First-principles data

Calculations on spinel MgSc2Se4 in Fd-3m, cubic with HSE06 yield a calculated band gap of 2.02 eV. Experiment gives it an optical gap of 2.3 eV (a weak edge, below a stronger one near 2.8 eV, at 295 K, from a Tauc plot of absorption, on a powder).
With HSE06, we obtain for rhombohedral K4ZnP2 in R-3m, rhombohedral a calculated band gap of 1.63 eV.
Calculations on monoclinic LiAs5O12 in P21/m, monoclinic with HSE06 yield a calculated band gap of 4.72 eV.
Calculations on TiP2S6 in R3 with DD-r²SCANH yield a calculated band gap of 2.26 eV.
With HSE06, we obtain for tetragonal BaHgCdAs2 in I-4m2, tetragonal a calculated band gap of 0.00 eV.
Calculations on rhombohedral RbLiLu2O4 in R3m, rhombohedral with r²SCANh yield a calculated band gap of 4.55 eV.
With r²SCAN+rVV10, we obtain for monoclinic LaYI3 in C2/m, monoclinic a calculated band gap of 0.49 eV.
Calculations on Ba3MoO6 in P21/c with r2SCAN yield a calculated band gap of 2.56 eV.
With r2SCAN, we obtain for Mn4FeIr in P-1 a calculated band gap of 0.00 eV.
Calculations on cubic Sr2Sn in Fm-3m, cubic (start: r²SCAN) with GW (G₀W₀@r²SCAN) yield a calculated band gap of 1.18 eV.
Calculations on orthorhombic NaFeF4 in Cmc21, orthorhombic with HSE06 yield a calculated band gap of 5.21 eV.
With HSE06, we obtain for CsSnBrCl2 in P4/mbm a calculated band gap of 1.15 eV. Measurements on CsSnBrCl2 (alloy, Pm-3m) find a band gap of 2.42 eV (diffuse reflectance).
With HSE06 with spin-orbit coupling, we obtain for tetragonal K2PtCl4 in P4/mmm, tetragonal a calculated band gap of 3.10 eV.
Calculations on monoclinic TlInSe2 in Cm, monoclinic with HSE06 yield a calculated band gap of 1.99 eV. When TlInSe2 (I4/mcm) is measured, the band gap is 1.2 eV (indirect).
Calculations on orthorhombic ZnWTeO6 in I222, orthorhombic with r2SCAN yield a calculated band gap of 3.75 eV.
With HSE06, we obtain for orthorhombic BaBiO2I in Cmcm, orthorhombic a calculated band gap of 4.06 eV.
Calculations on monoclinic Li2ScInBr6 in P21, monoclinic with HSE06 yield a calculated band gap of 3.07 eV.
With HSE06, we obtain for monoclinic B9P11 in Pm, monoclinic a calculated band gap of 0.94 eV.
Calculations on orthorhombic Ba2LuO3F in Pnma, orthorhombic with an optimally tuned hybrid with spin-orbit coupling yield a calculated band gap of 5.81 eV.
Calculations on ZrCuSiAs-type LaMnAsO with HSE06 yield a calculated band gap of 1.74 eV. In the lab, it shows a band gap of 1.0 eV (approximate).
Calculations on trigonal CsPbIO6 in P312, trigonal with r²SCAN+rVV10 yield a calculated band gap of 2.12 eV.
With HSE06, we obtain for RuGa2 in Fddd a calculated band gap of 0.59 eV. When it is measured, the band gap is 0.42 eV.
With HSE06, we obtain for half-Heusler ThPtSn a calculated band gap of 1.08 eV.
With r2SCAN, we obtain for rhombohedral InTiReO7 in R3, rhombohedral a calculated band gap of 2.71 eV.